Calculated properties

## corundum-type In2O3
DFT (PBE) results
remark: doubtful
mean clamped-ion dielectric constant: 5.255
measured: In2O3 (bixbyite, Ia-3): electronic permittivity 4.6

## Cu12AlZnBi2 (P-6m2), -2.4% uniaxial strain along [11-20], other dimensions held
PET-MAD-S 1.6 (machine-learned potential) results
elastic strain energy: 3.685 meV per atom
uniaxial stress (tension positive): -3.676 GPa

## ordered Ge1.5Sn1.5N4 (#146)
DFT (PBEsol) results
E_form: 0.1 eV per atom

## Zn3SeTe2 (#119)
SevenNet-0 (machine-learned potential) results
remark: without LO-TO splitting
highest phonon wavenumber at q = 0 (without LO–TO splitting): 191 cm-1

## RuV3O8 (#65)
DFT (PBE) results
remark: doubtful
unit-cell edge length a: 6.527 angstrom
length of lattice vector b: 6.575 angstrom
lattice parameter c: 5.643 angstrom
D_calc: 5.237 g/cm³
average nearest-neighbor distance ⟨dNN⟩: 1.922 angstrom
distance from oxygen to the closest atom in its first coordination shell: 1.914 angstrom

## Ni3Ru4 (#12)
DFT-LDA results
remark: doubtful: it includes the strain energy of another functional's geometry
E_form: 0.1 eV per atom

## 4H-SiC, -2.4% uniaxial deformation along [0001]
GFN1-xTB (tight binding) results
frequency of the lowest Γ-point optical mode (negative values denote imaginary frequencies): 165.1 cm-1

## BaPbZr2O6 (Amm2)
GLLB-SC results
conduction-band effective mass: 0.86 m0

## LiBPbO4 (#82)
DFT (PBEsol) results
elastic stiffness c13: 59.12 GPa
elastic stiffness c33: 92.90 GPa
elastic stiffness c44: 39.77 GPa
νH: 0.308
longitudinal wave velocity of the polycrystalline aggregate: 4.543 km/s
transverse acoustic velocity vT in polycrystalline form: 2.395 km/s

## WMoSSe3 (#156), biaxially strained by -2.25% in the (0001) plane
PBE+D3(BJ) results
hole effective mass (harmonic mean over directions): 1.042 m0
elastic strain energy: 15.68 meV per atom
⟨σ∥⟩ (tension positive): -5.942 GPa

## YLaTa2O8 (#5)
DFT (PBE) results
E_form: -3.3 eV per atom

## Hf2Si2SeS (#99), +0.5% uniaxial deformation along [001]
rev-vdW-DF2 results
atomic volume: 17 Å³/atom

## RuCo3GeSi3 (#146), +1.6% uniaxial deformation along [11-20]
DFT (PBE) results
atomic volume: 12 Å³/atom

## In3GaPSb3 (#25)
DFT (PBE) results
θD from the mean sound velocity: 214.8 K

## SrZn2Ge2 (#139), 0.5 GPa
DFT (PBEsol) results
atomic volume: 20 Å³/atom

## CuAu-ordered In0.5Ga0.5Sb
DFT (PBE) results
frequency of the lowest Γ-point optical mode (negative values denote imaginary frequencies): 42.83 cm-1

## KLaPdO3 (#12), biaxially strained by +1.6% in the (010) plane
DFT (PBE) results
maximum first-shell bond length around palladium: 2.109 angstrom
out-of-plane strain normal to (010): -0.606 %

## 3R-MoS2 (#160), 0.5 GPa
GFN1-xTB (tight binding) results
remark: doubtful: it relaxed to a cell whose proportions differ from the given one's by over 8%
atomic volume: 18 Å³/atom
measured: MoS2 (R3m) at ambient pressure: volume 17.61 Å³/atom (diffraction)

## CaMnBiBr (#25)
DFT (r2SCAN) results
remark: not the ground state; doubtful: it includes the strain energy of another functional's geometry
E_form: -0.9 eV per atom

## Mn2Co3Ni3 (#115)
DFT (r2SCAN) results
density of states N(E) averaged over approximately EF ± 0.2 eV: 0.752 states/eV per atom
spin polarization near the Fermi level: -42.66 %
largest atomic spin magnetic moment: 3.468 μ_B

## Ag6GaSn (#25), biaxially strained by +3% in the (001) plane
DFT (PBEsol) results
calculated Eg: 0.0 eV

## Ba2BiNbO6 (P4/mmm), at 1.5 GPa
DFT (PBE) results
(V − V0)/V0: -1.266 %

## HfTiV2O8 (#3), biaxially strained by -1.6% in the (001) plane
MACE-MPA-0 (machine-learned potential) results
elastic strain energy: 4.416 meV per atom
⟨σ∥⟩ (tension positive): -3.616 GPa

## ordered Ge0.0625Si0.9375 (#38), biaxially strained by +1% in the (010) plane
PBE0@PBE results
calculated Eg: 1.7 eV

## Hf8O13 (#148), biaxially strained by +1.6% in the (10-10) plane
DFT (PBE) results
atomic volume: 14 Å³/atom

## AlB2-type ThNi2
rVV10 results
density of states N(E) averaged over approximately EF ± 0.2 eV: 1.188 states/eV per atom
average electron speed at the Fermi level: 2.776 10⁵ m/s

## CaSnSe2Te, freestanding sheet
hybrid DFT (HSE06) results
remark: doubtful: this k-mesh is coarse for a metal
work function Φ: 5.5 eV

## AgCuSe (#63), +5.4% [001]/[100] shear strain
DFT (r2SCAN) results
remark: without LO-TO splitting
highest phonon wavenumber at q = 0 (without LO–TO splitting): 218 cm-1

## Fe4Co3Pt (P4/mmm)
DFT (PBEsol) results
atomic volume: 12 Å³/atom

## PtTe (#166), biaxially strained by +0.5% in the (0001) plane
DFT (PBE) results
calculated Eg: 0.0 eV
measured: unstrained PtTe (R-3m): band gap 0 eV (a metal, no gap)

## NaFeN (#186), biaxially strained by +0.5% in the (10-10) plane
GW (G₀W₀@LDA) results
calculated Eg: 0.5 eV

## Cd2ZnTe3 (#44), biaxially strained by -2% in the (010) plane
bond-order (force field) results
atomic volume: 31 Å³/atom